compound; space group; system; theory; remark; result; measured
cubic Hf3Rh; Fm-3m; -; PBEsol; -; "mean density of states in a window of roughly ±0.2 eV centred on EF 1.248 states/eV per atom; average Fermi velocity 3.834 10⁵ m/s; arithmetic mean of the Voigt and Reuss shear moduli 42.19 GPa; VRH Young's modulus 115.2 GPa; C11 180.6 GPa; C12 124.5 GPa"; -
tetragonal CdHg2Zn2Se5; I-4m2; -; PET-OMat-S (machine-learned potential); -; lowest q = 0 optical phonon frequency ν_opt (minus sign if imaginary) 23.54 cm-1; -
BaPbTe2; R3m; -; PBEsol; -; effective mass of electrons 0.21 m0; -
trigonal TiCr2SiC4; P3m1; -; r2SCAN; -; V/N 10.9 A^3/atom; -
tetragonal Ti2MoPd; P4/mmm; -; r2SCAN; -; "mean density of states in a window of roughly ±0.2 eV centred on EF 0.650 states/eV per atom; average Fermi velocity 3.485 10⁵ m/s; polarization-averaged intraband plasma energy 4.318 eV; intraband plasma energy for polarisation parallel to the basal plane 4.608 eV; c-axis Drude plasma frequency 3.669 eV; orientationally averaged ρλ figure of merit 12.23 10⁻¹⁶ Ω m²"; -
orthorhombic TaNb2Au6In3; Cmmm; -; SOGGA; -; mean density of states in a window of roughly ±0.4 eV centred on EF 0.432 states/eV per atom; -
Mg5CdZn4Sn2; I4/mmm; +0.8% biaxial strain in the (001) plane; PET-OMat-S (machine-learned potential); without LO-TO splitting; maximum zone-center phonon frequency (no LO-TO splitting) 228 cm-1; -
tetragonal NaCuC2; P4/mmm; +1% biaxial strain in the (110) plane; PBEsol; -; lowest q = 0 optical phonon frequency ν_opt (minus sign if imaginary) 92.95 cm-1; -
SrPd2SiAs; I4mm; -; PET-OMAD-S (machine-learned potential); -; "C44 53.53 GPa; Voigt-Reuss-Hill Poisson ratio ν_VRH 0.300; polycrystalline longitudinal sound velocity 4.655 km/s; speed of sound (shear waves, polycrystal) 2.488 km/s; θD from elastic constants 312.5 K"; -
hexagonal Hf4N2AsTe; P-6m2; -; PBEsol; -; "C33 311.6 GPa; C44 119.9 GPa; Voigt-Reuss-Hill Poisson ratio ν_VRH 0.266; polycrystalline longitudinal sound velocity 4.948 km/s; speed of sound (shear waves, polycrystal) 2.796 km/s; θD from elastic constants 369.5 K"; -
tetragonal TaVCu6Zn4; I4/mmm; at 10 GPa; PBEsol; -; V/N 11.9 A^3/atom; -
trigonal MgCd2O3; P-3m1; -1.5% biaxial strain in the (0001) plane; r2SCAN; -; strain along the (0001) plane normal 1.179 %; -
trigonal HfTi2O6; P-31m; -; PBEsol; -; V/N 10.9 A^3/atom; -
orthorhombic Na2AlI3; Immm; -; OFR2; -; V/N 33.3 A^3/atom; -
monoclinic Sr5Se3STe; Cm; -; BEEF-vdW; -; E_f -2.08 eV/atom; -
hexagonal ZrNiAl; P63/mmc; -; PBEsol; -; "C33 266.1 GPa; C44 67.07 GPa; polarization-averaged intraband plasma energy 4.297 eV; intraband plasma energy for polarisation parallel to the basal plane 3.724 eV; c-axis Drude plasma frequency 5.260 eV; orientationally averaged ρλ figure of merit 13.00 10⁻¹⁶ Ω m²"; -
rhombohedral Ta2AlC; R3m; -; PET-OMat-S (machine-learned potential); -; V/N 14.5 A^3/atom; -
Pt3Au2; P-3m1; -; PBEsol; -; bulk modulus K 238 GPa; -
cubic Cs2RbWCl6; Fm-3m; -; r2SCAN; -; E_f -1.61 eV/atom; -
tetragonal ordered Al0.25Ga0.75N; I-42m; -; PBEsol; -; "lowest q = 0 optical phonon frequency ν_opt (minus sign if imaginary) 201.1 cm-1; ⟨ε∞⟩ 5.559; directionally averaged long-wavelength refractive index 2.358; birefringence Δn (ne − no) -0.002"; -
SrAl4; I4/mmm; -; PET-OMAD-S (machine-learned potential); -; "arithmetic mean of the Voigt and Reuss shear moduli 13.17 GPa; VRH Young's modulus 36.40 GPa; C11 71.11 GPa; C12 41.65 GPa; C13 33.88 GPa; C33 106.0 GPa"; -
beta-InSe; -; -; HSE06+D3; -; computed smallest direct gap 1.276 eV; band gap = 1.34 eV (12 K, photoluminescence)
triclinic GaPSSe3; P1; -; PET-OMat-S+D3(BJ) (machine-learned potential); -; E_f -0.32 eV/atom; -
rhombohedral Na4ZnAs2; R-3m; -0.8% biaxial strain in the (0001) plane; HSE06; without LO-TO splitting; maximum zone-center phonon frequency (no LO-TO splitting) 328 cm-1; -